Calculated properties

compound	symmetry	case	functional	remark	result	observed
α-germanium(II) telluride	R3m, rhombohedral	(11-20) facet, 10.4 Å thick	PET-MAD-S 1.6 (machine-learned potential)	-	surface energy 0.42 J/m²	-
L11 PtCu	-	(10-10) facet, 4.7 Å thick	DFT (PBE)	-	density of states within about 0.2 eV of the Fermi level 0.898 states/eV per atom	-
SnSi4CGe4	Cm	neutral Si vacancy (site 3 of 4), 30-atom cell, from the pure elements	SevenNet-0 (machine-learned potential)	doubtful: it relaxed to a cell whose proportions differ from the given one's by over 8%	formation energy 0.16 eV	-
PtS2 (platinum disulphide)	P-3m1, trigonal	two-dimensional crystal, 1 monolayer	DFT (PBE)	doubtful: it includes the strain energy of another functional's geometry	cleavage energy -0.11 J/m²	-
ordered SnS1.4Se0.6	Cm, monoclinic	two-dimensional crystal, 1 monolayer	PBE+D3(BJ)	-	mean distance to the nearest neighbour 2.607 Å; height between the outermost atoms 3.378 Å; lattice constant a 3.720 Å; lattice constant b 32.08 Å	-
In2PSb	R-3m	-	DFT (PBE)	without LO-TO splitting	highest zone-center phonon frequency 166 cm⁻¹	-
Ag1 Al1	P-6m2, hexagonal	(11-20) facet, 4.4 Å thick	DFT (PBEsol)	-	work function 4.47 eV	-
Ca1 F6 Mg1 Rb2	Fm-3m, cubic	-	PBE+D3	doubtful	hole mass (harmonic mean over directions) 3.402 m_e	-
rhombohedral Al4C3	R-3m	-	DFT (PBE)	-	theoretical widest gap near the Fermi level 1.314 eV; theoretical gap between filled and empty levels 1.314 eV	band gap = 2.3 eV (single crystal, optical absorption)
Ge (germanium)	Ia-3, cubic	neutral vacancy, 32-atom cell, chemical potentials of the pure elements	DFT (PBEsol)	-	formation energy 1.04 eV	Ge (Fd-3m): vacancy formation energy = 2.01 eV (from quenched-in thermal acceptors, quenching and annealing)
ordered Zr0.5Ti0.5SnS4	-	two-dimensional crystal	DFT (PBE)	-	ionization potential 6.49 eV	-
Zn3SSe2	P63mc	(10-10) surface, 6.9 Å film	DFT (PBE)	-	ionization potential 5.72 eV	-
C1 Ge5 Si2	P3m1, trigonal	(11-20) facet, 7.5 Å thick	DFT-LDA	-	ionization potential 4.88 eV	-
O8 Ta2 Ti1 V1	Cm, monoclinic	-	HSE06 hybrid DFT	-	net magnetic moment 0.22 μB per atom	-
Li1 Ti1	P4/nmm, tetragonal	-	DFT (PBE)	-	density of states within about 0.4 eV of the Fermi level 0.755 states/eV per atom	-
Co1 Mo2 Ni1	Pmmm, orthorhombic	(110) facet, 4.3 Å thick	DFT (PBEsol)	-	theoretical band gap 0.00 eV	-
FeCu4Al5	P4/mmm	(101) surface, 11.5 Å film	r2SCAN meta-GGA	doubtful: it includes the strain energy of another functional's geometry	surface energy 1.84 J/m²	-
W (wolfram)	-	(111) facet, 3.6 Å thick	DFT (PBEsol)	-	density of states within about 0.2 eV of the Fermi level 1.684 states/eV per atom	-
CdMgTe2	P3m1	(11-20) surface, 4.6 Å film	HSE06@PBE	-	electron affinity 3.04 eV	-
AuI (aurous iodide)	P42/ncm, tetragonal	-	HSEsol	-	theoretical band gap 2.11 eV	-
Cd2 S2 Se1 Zn1	I-4m2, tetragonal	(100) facet, 6.1 Å thick	DFT (PBEsol)	-	mean distance to the nearest neighbour 2.417 Å; distance between the film's outermost nuclei 4.656 Å; shortest distance between two atoms 2.291 Å	-
ordered Ta0.2Nb0.8N	P-6m2, hexagonal	neutral vacancy on the Ta sublattice, 40-atom cell, chemical potentials of the pure elements	PET-OMAD-S (machine-learned potential)	-	formation energy 3.02 eV	-
Ac1 La3	Pm-3m, cubic	-	DFT (PBEsol)	-	formation energy 0.01 eV per atom	-
CrSnO4	Cmmm	(100) surface, 13.0 Å film	DFT (PBEsol)	-	mean distance to the nearest neighbour 1.900 Å; distance between the film's outermost nuclei 12.66 Å; shortest distance between two atoms 1.790 Å	-